Computed values

Task: estimate the DFT-r2SCAN result for double perovskite ScBa2TaO6 (P4/mmm order with 100% unlike pairs).
Answer: volume 14 Å³ per atom

Q: What does PET-MAD-S 1.6 (machine-learned potential) give for WTiRu2O8 (P2/m)?
A: The volume is 11 Å³ per atom.

Task: estimate the DFT-PBE result for HfGeSiN4 (Cm) (+1.2% biaxial strain in the (001) plane).
Answer: volume 12 Å³ per atom

Task: estimate the DFT-PBEsol result for Sr2RuNbO6 (P4/mmm) (at 4.5 GPa).
Answer: volume 12 Å³ per atom

Task: estimate the GFN1-xTB (tight binding) result for Ga3PAs2 (P63mc) (+1.6% biaxial strain in the (10-10) plane).
Answer: volume 24 Å³ per atom

Task: estimate the DFT (LDA) result for AsSb3 (Cm) (-0.5% biaxial strain in the (100) plane).
Answer: volume 27 Å³ per atom

Task: estimate the PET-OMAD-S (machine-learned potential) result for SrPbTi2O6 (I-42m) (+1% biaxial strain in the (001) plane).
Answer: volume 12 Å³ per atom

Task: estimate the DFT-PBEsol result for rhombohedral BiAlO3 (R3c) (-1.5% biaxial strain in the (0001) plane).
Answer: volume 11 Å³ per atom

Task: estimate the DFT-PBEsol result for MnPt2CoB2 (Cm).
Answer: volume 11 Å³ per atom

Task: estimate the PET-OMat-S (machine-learned potential) result for benitoite-type BaTiSi3O9 (-1% biaxial strain in the (10-10) plane).
Answer: volume 14 Å³ per atom
Experiment gives unstrained BaTiSi3O9 (P-6c2) a volume of 13.31 Å³/atom (diffraction).

Q: What does EAM (force field) give for Mg7Ti (Fm-3m)?
A: The volume is 22 Å³ per atom.

Task: estimate the DFT (LDA) result for Mg6S2Se3Te (P3m1).
Answer: volume 25 Å³ per atom

Task: estimate the MACE-MPA-0 (machine-learned potential) result for IrAgCuAl9 (P4mm) (+1.5% biaxial strain in the (001) plane).
Answer: volume 15 Å³ per atom

Task: estimate the PBEsol+D3(BJ) result for MgHg3Ge2Se8 (C2) (+0.8% biaxial strain in the (001) plane).
Answer: volume 25 Å³ per atom

Q: What does PET-OMat-S (machine-learned potential) give for ordered Sn0.5Si0.5O2 (I41/a)?
A: The volume is 10 Å³ per atom.

Q: What does PET-OMAD-S (machine-learned potential) give for Nb4Zr2C3 (C2/m)?
A: The volume is 15 Å³ per atom.

Q: What does DFT-PBEsol give for Ti9Nb (P-6m2) (-3% uniaxial strain along [0001])?
A: The volume is 17 Å³ per atom.

Task: estimate the PBE+D3(BJ) result for Sb (Cmce).
Answer: volume 30 Å³ per atom
In the lab, Sb (R-3m) shows a volume of 30.21 Å³/atom (299 K, diffraction).

Q: What does EAM (force field) give for ZrTi5 (P-6m2) (at 20 GPa)?
A: The volume is 16 Å³ per atom.

Task: estimate the DFT-PBEsol result for Na4TeO5 (P-1) (+2.4% biaxial strain in the (001) plane).
Answer: volume 13 Å³ per atom
Experimentally, unstrained Na4TeO5 (P-1) has a volume of 11.88 Å³/atom (diffraction).

Q: What does DFT-PBE give for GaAl4As4Sb (R3m) (-2.4% biaxial strain in the (0001) plane)?
A: The volume is 24 Å³ per atom.

Q: What does DFT-PBE give for Sn2ZrTiO6 (Pmm2)?
A: The volume is 14 Å³ per atom.

Q: What does PET-OMat-S (machine-learned potential) give for Fe4CoPtNi2 (P4mm)?
A: The volume is 12 Å³ per atom.

Task: estimate the PBE+D3(BJ) result for Bi2STe2 (R3m).
Answer: volume 30 Å³ per atom
In experiments on Bi2STe2 (R-3m), the volume is 32.29 Å³/atom (diffraction).